Simulation summary

Crystal, Symmetry, System, experiment, Method, Calculated band-gap energy [eV]
MnPSe3, R-3, geometry from r2SCAN plus rVV10 nonlocal correlation, "band gap 2.27 eV (rhombohedral van der Waals layered, optical absorption)", G₀W₀@HSE06 with spin-orbit coupling, 2.97
c-Zr3N4, I-43d, -, band gap 1.6 eV (cubic (c-Zr3N4)), r2SCANh, 1.59